crystal & symmetry & case & observed & functional & result \\
\hline
ordered Si$_{0.5}$Sn$_{0.5}$ & Imm2 & - & - & WC & formation energy per atom 0.20 eV per atom \\
LiPt & P-6m2 & - & volume 13.62 Å³/atom (diffraction) & BLYP & average volume per atom 14.6 A^3/atom \\
B2 ScIr & Pm$\bar{3}$m & - & volume 16.48 Å³/atom (diffraction) & LAK & average volume per atom 17.1 A^3/atom \\
delta-TiH$_{2}$ & Fm$\bar{3}$m & 3 GPa & - & GGA-PBEsol & DOS within ~0.2 eV of E$_{F}$ 0.553 states/eV per atom; mean Fermi velocity ⟨v$_{F}$⟩ 1.969 10⁵ m/s; elastic modulus C$_{11}$ 135.4 GPa; elastic modulus C$_{12}$ 176.9 GPa; elastic modulus C$_{44}$ -16.58 GPa \\